Compound & Space group & Case & Theory & Remark & Volume per atom [A^3/atom] & observed \\
\hline
trigonal SnSTe & P-3m1, No. 164 & - & rVV10 & - & 28.1 & - \\
Tl3H2F & Immm & at 1.5 GPa & HSEsol+SOC & doubtful: it relaxed to a cell whose proportions differ from the given one's by over 8% & 16.8 & - \\
monoclinic RhCu5 & P2/m, No. 10 & - & HSE06 hybrid DFT & - & 12.3 & - \\
trigonal In2Ga4PSb5 & P3m1, No. 156 & - & HSE06 hybrid DFT & - & 29.3 & - \\
tetragonal Zn3In & I4/mmm, No. 139 & - & HSEsol+SOC & - & 17.1 & - \\
orthorhombic RuNiCuAl3 & Amm2, No. 38 & - & r2SCAN meta-GGA & - & 13.0 & - \\
tetragonal AgHg2InSe4 & I-42m, No. 121 & biaxially strained by -1% in the (001) plane & r2SCAN+D3(BJ) & - & 28.2 & - \\
rhombohedral MoB3 & R-3m, No. 166 & - & r2SCAN meta-GGA & - & 9.1 & - \\
cubic V6IrGe & Pm-3, No. 200 & - & SCAN & - & 13.2 & - \\
cubic CuAgZnIn & F-43m, No. 216 & - & HSE06 hybrid DFT & - & 16.6 & - \\
tetragonal Mg4Mn4Si3Ge & I4mm, No. 107 & uniaxial strain ε = +1.5% along [110] & HISS & not the ground state; doubtful & 18.7 & - \\
rhombohedral Au2In2SnSb & R3m, No. 160 & - & DFT (PBEsol) & - & 24.3 & - \\
orthorhombic Ga2GeO5 & Cmcm, No. 63 & - & DFT (PBEsol) & - & 10.8 & - \\
W3Fe5 & P4/mmm & - & r2SCAN meta-GGA & - & 13.1 & - \\
tetragonal CaZnPtGe2 & I-4m2, No. 119 & - & BLYP & - & 20.3 & - \\
AgTaCl6 & R-3 & at 0.5 GPa & rev-vdW-DF2 & - & 23.8 & - \\
tetragonal ZrS & P4/nmm, No. 129 & biaxially strained by +1.6% in the (110) plane & r2SCAN meta-GGA & - & 18.5 & unstrained ZrS (P4/nmm): volume = 19.88 Å³/atom (diffraction) \\
tetragonal ScY3Ag2 & P4/mmm, No. 123 & - & AM05 & - & 24.6 & - \\
monoclinic RhCuAg3 & Cm, No. 8 & - & DFT (PBEsol) & - & 15.0 & - \\
Ti4Co7Ni & P2/m & - & EAM (force field) & - & 13.1 & - \\
La3YLu2Sb3Bi3 & Cm & - & r2SCAN meta-GGA & - & 32.7 & - \\
tetragonal CrWMo2Pt8 & I4/mmm, No. 139 & - & MACE-MPA-0 (machine-learned potential) & - & 15.3 & - \\
rhombohedral GaAl6N3P4 & R3m, No. 160 & - & PET-MAD-S 1.6 (machine-learned potential) & - & 15.9 & - \\
monoclinic SiGeO4 & Cc, No. 9 & biaxially strained by +0.8% in the (001) plane & PET-OMat-S (machine-learned potential) & - & 16.4 & - \\
tetragonal Sr2PtZnN & P4/mmm, No. 123 & - & DFT (PBEsol) & - & 21.9 & - \\
Co2FeSn & P4/mmm & - & HSE06 hybrid DFT & - & 13.6 & - \\
tetragonal Pt2RhAl & P4/mmm, No. 123 & - & r2SCAN meta-GGA & - & 14.3 & - \\
MgLu2Zn & Fm-3m & - & r2SCAN meta-GGA & - & 22.9 & - \\
monoclinic Ba3ZnCdSb4 & Cm, No. 8 & - & r2SCAN+D4+SOC & - & 34.2 & - \\
tetragonal SrAg2PbS4 & I-42m, No. 121 & uniaxial strain ε = +1.5% along [100] & DFT (PBEsol) & - & 22.8 & - \\
monoclinic AlTe & C2/m, No. 12 & - & DFT-LDA & - & 30.0 & - \\
tetragonal CuPS3 & P4_2/mnm, No. 136 & uniaxial strain ε = +3.6% along [001] & r2SCAN meta-GGA & - & 21.0 & - \\